Computed values

* LiYNCl (R3m, #160): PET-OMat-S+D3(BJ) (machine-learned potential) G$_{H}$ 27.94 GPa, VRH-averaged elastic modulus E 72.36 GPa, C$_{11}$ 131.2 GPa, C$_{12}$ 65.26 GPa, C$_{13}$ 20.80 GPa, C$_{33}$ 83.59 GPa
* Au$_{2}$GeO$_{2}$ (C2/c, #15): MACE-MPA-0 (machine-learned potential) G$_{H}$ 17.15 GPa, VRH-averaged elastic modulus E 46.70 GPa, Poisson's ratio (Hill) 0.362, polycrystalline longitudinal sound velocity 2.800 km/s, v$_{t}$ (polycrystal) 1.303 km/s, Debye temperature from elastic constants 171.9 K
* W$_{4}$CoAl$_{7}$ (Imm2, #44): EAM (force field) (remark: doubtful: it relaxed to a cell whose proportions differ from the given one's by over 8%) G$_{H}$ 26.99 GPa, VRH-averaged elastic modulus E 73.69 GPa
* PtNi$_{3}$Ge$_{2}$Si$_{2}$ (Pm, #6): PET-OMat-S (machine-learned potential) G$_{H}$ 51.96 GPa, VRH-averaged elastic modulus E 139.1 GPa
* La$_{3}$Pd$_{3}$As$_{4}$ (I$\bar{4}$3d, #220): MACE-MPA-0 (machine-learned potential) G$_{H}$ 15.86 GPa, VRH-averaged elastic modulus E 44.21 GPa, C$_{11}$ 91.14 GPa, C$_{12}$ 58.18 GPa, C$_{44}$ 15.47 GPa, Poisson's ratio (Hill) 0.394
* Ca$_{2}$SbVO$_{6}$ (P2$_{1}$/c, #14): CHGNet 0.3.0 (machine-learned potential) G$_{H}$ 55.62 GPa, VRH-averaged elastic modulus E 146.1 GPa, Poisson's ratio (Hill) 0.313, polycrystalline longitudinal sound velocity 6.569 km/s, v$_{t}$ (polycrystal) 3.424 km/s, Debye temperature from elastic constants 495.4 K
* ordered Si$_{0.5}$Ge$_{0.5}$ (P2$_{1}$, #4): PET-OMat-S (machine-learned potential) G$_{H}$ 47.55 GPa, VRH-averaged elastic modulus E 112.5 GPa, Poisson's ratio (Hill) 0.183, Vickers hardness (empirical model) 7.181 GPa, polycrystalline longitudinal sound velocity 5.391 km/s, v$_{t}$ (polycrystal) 3.357 km/s
* CdZn$_{5}$S$_{6}$ (P3m1, #156): DFT (r2SCAN) G$_{H}$ 30.42 GPa, VRH-averaged elastic modulus E 80.25 GPa, C$_{11}$ 114.9 GPa, C$_{12}$ 55.15 GPa, C$_{13}$ 45.20 GPa
* NiO (R-3m): WC G$_{H}$ 73.66 GPa, VRH-averaged elastic modulus E 198.5 GPa, C$_{11}$ 341.9 GPa, C$_{12}$ 169.3 GPa, C$_{13}$ 176.3 GPa, C$_{33}$ 249.8 GPa; vs lab value: shear modulus = 90.5 GPa (trigonal, single crystal, 296 K, Hill average from single-crystal constants, ultrasonic pulse), Young's modulus = 231.9 GPa (single crystal, 298 K, Voigt-Reuss-Hill average of measured pseudocubic elastic constants)
* CoFePtNi (Pmmm): SevenNet-l3i5 (machine-learned potential) G$_{H}$ 80.35 GPa, VRH-averaged elastic modulus E 212.9 GPa, Poisson's ratio (Hill) 0.325, polycrystalline longitudinal sound velocity 4.981 km/s, v$_{t}$ (polycrystal) 2.537 km/s, Debye temperature from elastic constants 367.1 K
* Ba$_{10}$InAl$_{10}$Pb (Pmm2, #25): MACE-MPA-0 (machine-learned potential) G$_{H}$ 17.41 GPa, VRH-averaged elastic modulus E 43.60 GPa, Poisson's ratio (Hill) 0.252, polycrystalline longitudinal sound velocity 3.412 km/s, v$_{t}$ (polycrystal) 1.964 km/s, Debye temperature from elastic constants 202.7 K
* NbP (I41md): optB88-vdW G$_{H}$ 100.8 GPa, VRH-averaged elastic modulus E 255.7 GPa, C$_{11}$ 322.6 GPa, C$_{12}$ 135.9 GPa, C$_{13}$ 124.6 GPa, C$_{33}$ 251.3 GPa; vs lab value: C11 = 350 GPa (tetragonal non-centrosymmetric, single crystal, 77 K, ultrasound pulse-echo), C33 = 270 GPa (tetragonal non-centrosymmetric, single crystal, 77 K, ultrasound pulse-echo)
* Mg$_{5}$Cd$_{2}$O$_{7}$ (I4/mmm, #139): SevenNet-0 (machine-learned potential) G$_{H}$ 63.75 GPa, VRH-averaged elastic modulus E 168.1 GPa, C$_{11}$ 259.6 GPa, C$_{12}$ 104.9 GPa, C$_{13}$ 113.5 GPa, C$_{33}$ 210.3 GPa
* InAlB$_{2}$N$_{4}$ (P3m1, #156): DFT (PBEsol) G$_{H}$ 75.03 GPa, VRH-averaged elastic modulus E 201.7 GPa, C$_{11}$ 282.7 GPa, C$_{12}$ 187.5 GPa, C$_{13}$ 110.2 GPa
* CoCu2Al3 (P4/mmm): PET-OMat-S (machine-learned potential) G$_{H}$ 50.93 GPa, VRH-averaged elastic modulus E 135.5 GPa, C$_{11}$ 157.3 GPa, C$_{12}$ 129.7 GPa, C$_{13}$ 114.3 GPa, C$_{33}$ 169.5 GPa
* ordered Mg$_{0.75}$Zn$_{0.25}$O (Cmmm, #65): DFT (PBEsol) G$_{H}$ 105.5 GPa, VRH-averaged elastic modulus E 260.7 GPa, total-energy difference E − E_R$\bar{3}$m -2.94 meV atom⁻¹
* CdZn$_{7}$S$_{6}$Te$_{2}$ (P3m1, #156): Stillinger-Weber (force field) G$_{H}$ 37.25 GPa, VRH-averaged elastic modulus E 99.42 GPa, C$_{11}$ 177.3 GPa, C$_{12}$ 86.52 GPa, C$_{13}$ 64.50 GPa, C$_{33}$ 131.8 GPa
* AuAgSn$_{2}$ (P3m1, #156): PET-OMat-S (machine-learned potential) G$_{H}$ 12.25 GPa, VRH-averaged elastic modulus E 34.46 GPa, C$_{11}$ 71.17 GPa, C$_{12}$ 61.74 GPa, C$_{13}$ 45.00 GPa, C$_{33}$ 111.0 GPa
* rhombohedral Ba$_{2}$BiTaO$_{6}$: SevenNet-l3i5 (machine-learned potential) (remark: doubtful: the cell is unstable against strain in DFT) G$_{H}$ 14.96 GPa, VRH-averaged elastic modulus E 43.17 GPa, C$_{11}$ 172.9 GPa, C$_{12}$ 130.2 GPa, C$_{13}$ 89.88 GPa, C$_{33}$ 168.2 GPa
* ordered InSe$_{0.5}$S$_{0.5}$ (P$\bar{6}$m2, #187): SevenNet-l3i5+D3(BJ) (machine-learned potential) G$_{H}$ 12.75 GPa, VRH-averaged elastic modulus E 33.99 GPa, C$_{11}$ 68.39 GPa, C$_{12}$ 35.39 GPa, C$_{13}$ 16.31 GPa, C$_{33}$ 46.31 GPa
* TaNbAsP (Cm): SevenNet-l3i5 (machine-learned potential) G$_{H}$ 89.25 GPa, VRH-averaged elastic modulus E 230.2 GPa
* InGaAlP$_{3}$ (P3m1, #156): PET-OMat-S (machine-learned potential) G$_{H}$ 40.09 GPa, VRH-averaged elastic modulus E 101.2 GPa, C$_{11}$ 128.6 GPa, C$_{12}$ 42.96 GPa, C$_{13}$ 37.08 GPa, C$_{33}$ 148.0 GPa
* Na2LaNdO4 (I-4m2): MACE-MPA-0 (machine-learned potential) G$_{H}$ 42.15 GPa, VRH-averaged elastic modulus E 108.9 GPa, C$_{11}$ 161.7 GPa, C$_{12}$ 87.86 GPa, C$_{13}$ 61.13 GPa, C$_{33}$ 91.69 GPa
* Au2CuSn3 (C2/m): MACE-MPA-0 (machine-learned potential) G$_{H}$ 18.70 GPa, VRH-averaged elastic modulus E 51.70 GPa, Poisson's ratio (Hill) 0.382, polycrystalline longitudinal sound velocity 3.122 km/s, v$_{t}$ (polycrystal) 1.363 km/s, Debye temperature from elastic constants 162.6 K
* wurtzite InAs: BLYP (remark: doubtful) G$_{H}$ 22.26 GPa, VRH-averaged elastic modulus E 55.91 GPa, C$_{11}$ 69.47 GPa, C$_{12}$ 27.21 GPa, C$_{13}$ 16.77 GPa, C$_{33}$ 83.27 GPa; vs lab value: InAs (F-43m): shear modulus = 29.5 GPa (isotropic average of measured elastic constants), Young's modulus = 74 GPa
* Nb3CO2 (P-3m1): MACE-MPA-0 (machine-learned potential) G$_{H}$ 58.08 GPa, VRH-averaged elastic modulus E 161.2 GPa, C$_{11}$ 352.8 GPa, C$_{12}$ 194.8 GPa, C$_{13}$ 192.0 GPa, C$_{33}$ 295.6 GPa
* CoPtPdNi (Pm): PET-OMat-S (machine-learned potential) G$_{H}$ 85.18 GPa, VRH-averaged elastic modulus E 218.3 GPa
* cubic perovskite KMnF$_{3}$ (Pm$\bar{3}$m, #221): DFT (PBEsol) G$_{H}$ 28.50 GPa, VRH-averaged elastic modulus E 75.28 GPa, maximum spin magnetic moment on a single atom 4.070 μ_B, Poisson's ratio (Hill) 0.321, polycrystalline longitudinal sound velocity 5.570 km/s, v$_{t}$ (polycrystal) 2.860 km/s; vs lab value: shear modulus = 32.5 GPa (VRH average of elastic constants of Aleksandrov et al.), ordered moment = 5.1 μB (perovskite, for Mn, neutron diffraction), Poisson's ratio = 0.294 (perovskite, single crystal, 298 K, Hill average of single-crystal constants, ultrasonic pulse), longitudinal speed of sound = 5.581 km/s (perovskite, single crystal, 298 K, Hill average of single-crystal constants, ultrasonic pulse), transverse speed of sound = 3.014 km/s (perovskite, single crystal, 298 K, Hill average of single-crystal constants, ultrasonic pulse)
* TiSnS4 (P-3m1): PBE+D3(BJ) G$_{H}$ 26.10 GPa, VRH-averaged elastic modulus E 64.29 GPa, C$_{11}$ 138.9 GPa, C$_{12}$ 32.05 GPa, C$_{13}$ 12.48 GPa
* Ge$_{3}$Si$_{2}$C (P3m1, #156): PET-OMat-S (machine-learned potential) G$_{H}$ 52.21 GPa, VRH-averaged elastic modulus E 129.2 GPa, C$_{11}$ 147.1 GPa, C$_{12}$ 46.25 GPa, C$_{13}$ 40.99 GPa, C$_{33}$ 189.6 GPa
* TiOsTe (F$\bar{4}$3m, #216): MACE-MPA-0 (machine-learned potential) G$_{H}$ 51.85 GPa, VRH-averaged elastic modulus E 142.4 GPa, C$_{11}$ 248.5 GPa, C$_{12}$ 155.7 GPa, C$_{44}$ 55.85 GPa, Poisson's ratio (Hill) 0.373
* Pd (Fm-3m): PET-OMat-S (machine-learned potential) G$_{H}$ 36.20 GPa, VRH-averaged elastic modulus E 101.0 GPa, C$_{11}$ 178.4 GPa, C$_{12}$ 149.6 GPa, C$_{44}$ 65.79 GPa; vs lab value: shear modulus = 44 GPa (ultrasonic pulse-echo overlap), Young's modulus = 113 GPa (fcc), C11 = 226.1 GPa (single crystal, 300 K), C12 = 177.1 GPa (single crystal, 293 K, ultrasonic), C44 = 71.7 GPa (single crystal)